Calculated properties

tetragonal VNb2TaO10 (space group P-4) ((001) in-plane biaxial strain of -2.4%) was studied in PBEsol (remark: doubtful), where its harmonic mean of the directional hole effective masses equals 1.744 m0.
Experiment gives AlLaO3 (R-3c) at ambient pressure a band gap of 5.6 eV (single crystal, optical measurement). orthorhombic AlLaO3 (space group Imma) (2 GPa) was studied in PBE, where its theoretical Eg equals 3.83 eV.
Within PBEsol, orthorhombic Al6CuPt2NiCo2 (space group Pmm2) (uniaxial ε_[001] = +2.4%, ε⊥ = 0) is found to have an electronic density of states near the Fermi level (within about 0.4 eV) of 0.401 states/eV per atom, an elastic strain energy of 6.391 meV/atom and an applied uniaxial stress (σ > 0 for tension) of 6.703 GPa.
Within PBEsol, tetragonal ordered W0.75Mo0.25O3 (space group P4) (under uniaxial strain of -2% in the [001] direction) is found to have an elastic strain energy of 3.829 meV/atom and an applied uniaxial stress (σ > 0 for tension) of -4.610 GPa.
Within r2SCAN, monoclinic ordered In0.5Ga0.5AlO3 (space group Cm) ((010) in-plane biaxial strain of -3%) is found to have an elastic strain energy of 21.58 meV/atom and a mean in-plane stress σ∥ (positive = tensile) of -10.78 GPa.
Within PET-OMat-S (machine-learned potential), LiMg14Zr (space group Amm2) is found to have a heat of formation of 0.03 eV atom⁻¹.
orthorhombic BiSbO4 (space group Cmmm) (8 GPa) was studied in HSE06@PBE, where its theoretical Eg equals 1.88 eV.
Within WC, trigonal BiSnCuIn (space group P3m1) (remark: doubtful) is found to have a Fermi velocity averaged over the Fermi surface of 8.407 10⁵ m/s.
spinel Ti2MgO4 was studied in LDA, where its cell volume per atom equals 10.5 Å3/atom.
Within PBEsol, tetragonal YNaAsBr (space group P4/mmm) (remark: doubtful) is found to have an electronic density of states near the Fermi level (within about 0.2 eV) of 0.032 states/eV per atom.
WNb (space group Pm-3m) was studied in PBEsol, where its calculated density equals 13.98 g/cc, its average distance from each atom to its closest neighbor equals 2.774 Å, its a-axis lattice constant equals 3.203 Å and its average distance from the Nb site to its 8 nearest neighbors equals 2.774 Å.
AlBP2 (space group P-3m1) was studied in LDA, where its electronic density of states near the Fermi level (within about 0.2 eV) equals 0.304 states/eV per atom.
Co3Pt2Ni3 (space group Pm) (+1.5% uniaxial strain along [010]) was studied in SevenNet-0 (machine-learned potential), where its cell volume per atom equals 12.4 Å3/atom.
tetragonal Pd3Co3Mg2C2 (space group P-4m2) was studied in LAK (remark: doubtful: a missing or small moment may come from starting with too little spin, or none), where its electronic density of states near the Fermi level (within about 0.2 eV) equals 0.538 states/eV per atom.
rhombohedral Sn3ZrS8 (space group R-3m) was studied in PBE, where its B0 equals 36 GPa.
Within SevenNet-l3i5 (machine-learned potential), RuCoAl2 (space group P4/mmm) (remark: without LO-TO splitting) is found to have a highest Γ-point phonon frequency of 347 1/cm.